Computed values

When AgSbBr4 (P2/c) is calculated with r2SCAN+rVV10, the volume is 31 Å3/atom.
When PbPtCl6 (R-3m) is calculated with r2SCAN+rVV10, the volume is 27 Å3/atom.
When TlPO2F2 (I41) is calculated with DFT (r2SCAN), the volume is 17 Å3/atom.
When Cs2Au (I4/mmm) is calculated with DFT (r2SCAN), the volume is 60 Å3/atom.
We ran DFT (r2SCAN) on SmThB4C4 (P4/m) and found that its volume is 11 Å3/atom.
We ran r2SCAN+rVV10 on LiTl2YF6 (Fm-3m) and found that its volume is 15 Å3/atom.
We ran r2SCAN+rVV10 on orthorhombic TiNiSi and found that its volume is 13 Å3/atom. In the lab, TiNiSi (Pnma) shows a volume of 13.19 Å³/atom (diffraction).
We ran r2SCAN+D4 on WMo2Se6 (P-6m2) and found that its volume is 23 Å3/atom.
We ran DFT (r2SCAN) on LuAu4 (I4/m) and found that its volume is 19 Å3/atom.
We ran r2SCAN+rVV10 on Sr2Mg2SbAs3 (Imm2) and found that its volume is 26 Å3/atom.
We ran r2SCAN+rVV10 on RbAuP (P41212) and found that its volume is 28 Å3/atom.
We ran r2SCAN+rVV10 on LiGeBr3 (R3c) and found that its volume is 28 Å3/atom.